DFT (r2SCAN) gives Y2IrGe2 (space group C2/m, #12) a ρ of 8.26 g cm⁻³, a decomposition energy (negative if stable) of -9 meV/atom, an E_coh per atom of 5.64 eV per atom and a Fermi-level density of states of 0.39 per eV per atom.

DFT (r2SCAN) gives MgAl28O42 (space group P1, #1) (no spin) a formation enthalpy of -3.13 eV per atom.

r²SCAN+U gives the (100) face of IrV3O9 (space group C2/c, #15) a H adsorption energy at an anion site of -1.17 eV.

a fit to the RPA's screening (on r²SCAN's bands) predicts that Ag2Ga2SeS3 (space group C2, #5) has a screening parameter of 1.26 Å⁻¹.

DFT (r2SCAN) predicts that the (001) face of BiInTe (space group Pnma, #62) has a γ_surf of 0.27 J/m².

In experiments on Cs2SiSe4 (C2/m), the volume is 35.12 Å³/atom (298 K, diffraction). DFT (r2SCAN) predicts that Cs2SiSe4 (space group C2/m, #12) has a mean atomic volume of 36.5 A^3/atom.

HSE06 with spin-orbit coupling where it matters, at 300 K predicts that In3AlSb4 (space group P-43m) has a HSE06 hole DOS mass of 0.55 m0.

DFT (r2SCAN) gives Ba4Ca3 (space group I4/mmm, #139) a bulk elastic modulus of 12 GPa.

DFT (r2SCAN) gives the (321) surface of Au5Hg8 (space group I-43m) (remark: perhaps lowered by a distortion) a γ_surf of 0.25 J/m².

HSE06+D3 predicts that TaTe7S16 (space group R-3m, #166) has a net magnetic moment μ of 0.03 μB per atom.

DFT (r2SCAN) predicts that the (001) face of ThCr2Si2-type SrCo2Si2 has a ΔE_ads of undissociated H2 at the r²SCAN level of -0.07 eV.

DFT (r2SCAN) predicts that a neutral selenium vacancy in Nb2Pd3Se8 (space group Pbam, #55) has a vacancy-induced change in total magnetic moment of 0.00 μB.